orthorhombic gadolinium aluminate (GdAlO<sub>3</sub>) [Imma], N<sub>O</sub> center (5-fold site), 1 in 24 by hybrid DFT (HSE06) -> calculated widest band gap in the vicinity of the Fermi level 2.598 eV, calculated energy gap between occupied and unoccupied states 2.232 eV, net μ<sub>spin</sub> per cell 57 μB, highest spin moment of any atom 6.996 μB; vs observed: undoped GdAlO3 (Pnma): optical gap 7.08 eV (host exciton energy)
orthorhombic InGaS<sub>2</sub>Se [Cmc2<sub>1</sub>] by SCAN+rVV10 -> conduction-band effective mass 0.21 m_0
GaS2 [P-1], sheet, 1 layer by rVV10 -> E<sub>vac</sub> − E<sub>CBM</sub> 4.05 eV
(1 1 0)-oriented tetragonal Co-Cu-Al compound Co<sub>3</sub>CuAl<sub>4</sub> surface [P4/mmm], 6.0 Å film by DFT (r2SCAN) -> calculated E<sub>g</sub> 0.00 eV
tetragonal Ti-Co compound Ti<sub>5</sub>Co<sub>3</sub> [P4/mmm], Ni<sub>Co</sub> center (13-fold site), 1 in 12 by r2SCAN+rVV10 (remark: doubtful: it includes the strain energy of another functional's geometry) -> ΔE<sub>sub</sub> 0.16 eV
(0 1 0)-oriented monoclinic ordered In<sub>0.25</sub>Al<sub>0.75</sub>P<sub>0.5</sub>As<sub>0.5</sub> surface [Cm], 4.0 Å film by DFT-PBEsol -> E<sub>vac</sub> − E<sub>CBM</sub> 3.80 eV
monoclinic manganese chromium aluminum boride Mn<sub>3</sub>CrAl<sub>4</sub>B<sub>4</sub> [Cm] by TM (remark: doubtful: it includes the strain energy of another functional's geometry) -> formation enthalpy -0.38 eV atom⁻¹
ScTiAl6 [P4/mmm], neutral Al vacancy (next to 8 Al, 2 Sc and 2 Ti), 32-atom cell, from the pure elements by DFT-PBEsol -> E<sub>f</sub> 1.32 eV
trigonal ordered SnS<sub>1.6</sub>Se<sub>0.4</sub> [P-3m1], Cl<sub>S</sub> center (site 3 of 4), 1 in 24 by HSE06+D3(BJ) (remark: doubtful: it includes the strain energy of another functional's geometry) -> ΔE<sub>sub</sub> 0.28 eV
monoclinic W-Co-Cu-Ni compound W<sub>2</sub>Co<sub>3</sub>CuNi<sub>2</sub> [C2] by DFT (r2SCAN) -> average distance between Ni and its 14 nearest neighbours 2.649 angstrom, average distance between Cu and its 14 nearest neighbours 2.651 angstrom
orthorhombic Hf<sub>2</sub>ZrRhAu<sub>2</sub>Al<sub>3</sub> [Amm2], Ti<sub>Zr</sub> center, 1 in 4 by DFT-PBEsol -> density of states N(E) averaged over approximately E<sub>F</sub> ± 0.4 eV 0.557 states/eV per atom
(10-10)-oriented trigonal Cs<sub>3</sub>F<sub>2</sub>Cl surface [P-3m1], 11.4 Å film by hybrid DFT (HSE06) -> nearest-neighbor distance averaged over all atoms 2.867 angstrom, film thickness (nucleus to nucleus) 10.07 angstrom, shortest interatomic distance 2.707 angstrom
monoclinic Pd-In-Sn compound Pd<sub>3</sub>InSn [C2/m] by N12 (remark: doubtful: it includes the strain energy of another functional's geometry) -> formation enthalpy -0.56 eV atom⁻¹
tetragonal lanthanum palladium aluminum silicide La<sub>2</sub>Pd<sub>4</sub>Al<sub>3</sub>Si [P-4m2], Va<sub>Pd</sub><sup>0</sup> center (site 1 of 3), 30-atom cell, from the pure elements by DFT (r2SCAN) -> E<sub>f</sub> 2.01 eV
V2W5, (001) film, about 14 Å thick ({310} on the underlying cubic axes), with Mo for the outermost W by DFT (r2SCAN) -> density of states N(E) averaged over approximately E<sub>F</sub> ± 0.2 eV 0.578 states/eV per atom
tetragonal V-Pd-Ag compound VPd<sub>12</sub>Ag<sub>3</sub> [P4/mmm], neutral vanadium on the Ag site (site 1 of 2), 32-atom cell by DFT (r2SCAN) (remark: doubtful: the cells may be in different spin or electronic states, so their differences needn't come from the stated change) -> density of states N(E) averaged over approximately E<sub>F</sub> ± 0.4 eV 0.988 states/eV per atom, net μ<sub>spin</sub> per cell 4.178 μB